First-principles data

[r2SCAN meta-GGA] trigonal Ni2CoCuSn4 (#164): volume = 17.3 Å³/atom
[r2SCAN+rVV10] V2MoS4Se2 (P-6m2): volume = 19.2 Å³/atom
[MACE-MPA-0 (machine-learned potential)] Cu2HgGeSeTe3 (Cm): volume = 28.4 Å³/atom
[DFT (PBEsol)] trigonal Pb5Si10C (#156): volume = 23.8 Å³/atom
[PET-MAD-S 1.6+D3(BJ) (machine-learned potential)] triclinic C11H24Cl6Tl2Te2 (#2): volume = 13.9 Å³/atom
[PET-MAD-S 1.6 (machine-learned potential)] hexagonal V4ZnC2As (#187): volume = 11.8 Å³/atom
[optB88-vdW] ZrPt2Se3Te3 (P3m1): volume = 25.8 Å³/atom
[SevenNet-0 (machine-learned potential)] monoclinic Li2Tl2SiS6 (#9): volume = 23.7 Å³/atom
[vdW-DF2] LiBa2CuO4 (P4/mmm): volume = 16.8 Å³/atom
[r2SCAN meta-GGA] monoclinic PbGe3O8 (#12): volume = 10.4 Å³/atom
[HSE06 hybrid DFT] rock-salt YN (Fm-3m), +0.75% uniaxial strain along [001]: volume = 14.6 Å³/atom [experimental value: unstrained YN (Fm-3m): volume = 14.50 Å³/atom (diffraction)]
[r2SCAN meta-GGA] Ba6AlPbSb (P-6): volume = 43.9 Å³/atom
[N12] K2ZrTaO6 (Fm-3m): volume = 13.4 Å³/atom
[DFT-LDA] orthorhombic PbMgSn2Te4 (#65): volume = 30.0 Å³/atom
[DFT (PBEsol)] Cd4HgSTe4 (R3m): volume = 32.2 Å³/atom
[DFT (PBEsol)] Pd3In (Fm-3m): volume = 15.7 Å³/atom
[r2SCAN+D3(BJ)] tetragonal Ca2FeO3Br (#129) (remark: not the ground state): volume = 15.3 Å³/atom
[DFT (PBEsol)] trigonal YGeTaO6 (#149): volume = 12.1 Å³/atom
[DFT (PBEsol)] Hg2Mn3Se4Te (Imm2): volume = 27.3 Å³/atom
[DFT-LDA] cubic ZrMn4In (#216), tetrahedral magnetic structure (remark: doubtful): volume = 13.1 Å³/atom
[DFT (PBEsol)] zircon gadolinium vanadate, under uniaxial strain of +0.5% in the [110] direction: volume = 13.6 Å³/atom [experimental value: unstrained GdVO4 (I41/amd): volume = 13.86 Å³/atom (293 K, diffraction)]
[r2SCAN+D3(BJ)] monoclinic C2H8FN4O4P (#9): volume = 9.1 Å³/atom [experimental value: volume = 9.40 Å³/atom (120 K, diffraction)]
[r2SCAN meta-GGA] tetragonal CrPd3 (#139) (remark: doubtful): volume = 14.8 Å³/atom
[DFT (PBEsol)] rhombohedral NiGeO3 (#155), ordered R32 structure with 88% unlike-atom pairs (remark: not the ground state): volume = 9.4 Å³/atom
[r2SCAN-L] tetragonal Ti3NbCo2 (#123): volume = 14.5 Å³/atom
[PET-MAD-S 1.6 (machine-learned potential)] orthorhombic MgSiSbAs (#24): volume = 26.7 Å³/atom
[r2SCAN+rVV10] C10H14FeN4O12 (P-1), at 2 GPa: volume = 8.1 Å³/atom [experimental value: C10H14FeN4O12 (P-1) at ambient pressure: volume = 9.23 Å³/atom (292 K, diffraction)]
[N12] In3AlGa2P3Sb3 (P31m), P31m order with 67% unlike pairs: volume = 26.6 Å³/atom
[r2SCAN meta-GGA] tetragonal Hf8NiCo3 (#123), ε_biax = +1.5% in the (001) plane: volume = 18.0 Å³/atom
[HSE06 hybrid DFT] La2Zr2O7 (C2/m), -1.5% biaxial strain in the (001) plane: volume = 18.0 Å³/atom [experimental value: unstrained La2Zr2O7 (Fd-3m): volume = 14.35 Å³/atom (diffraction)]
[r2SCAN+rVV10] hexagonal gallium nitride (#194): volume = 15.2 Å³/atom [experimental value: GaN (P63mc): volume = 11.52 Å³/atom (diffraction)]
[r2SCAN meta-GGA] orthorhombic LaOsAl4 (#51): volume = 19.4 Å³/atom